Computed values

ZnSiO3 (P21) | r2SCAN | atomic volume 13 Å³ per atom [measured: ZnSiO3 (C2/c): volume = 11.05 Å³/atom (diffraction)]
In1 Nb2 Zr2 (P4/nmm) | PBEsol | atomic volume 20 Å³ per atom
Cu1 Ni1 O4 Sr2 (Amm2) | r2SCAN+U | atomic volume 14 Å³ per atom
Bi2PTe3IBr2 (Cm) | rev-vdW-DF2 | atomic volume 34 Å³ per atom
B1 Co1 O3 (R-3c) | r2SCAN | atomic volume 8 Å³ per atom
Hf3TaV3C3Cl8 (P3m1) | r2SCAN | atomic volume 18 Å³ per atom
Bi1 In1 Te2 (R3m) | r2SCAN | atomic volume 36 Å³ per atom
Al1 As2 Ga1 Ge4 (R3m) | r2SCAN+rVV10 | atomic volume 23 Å³ per atom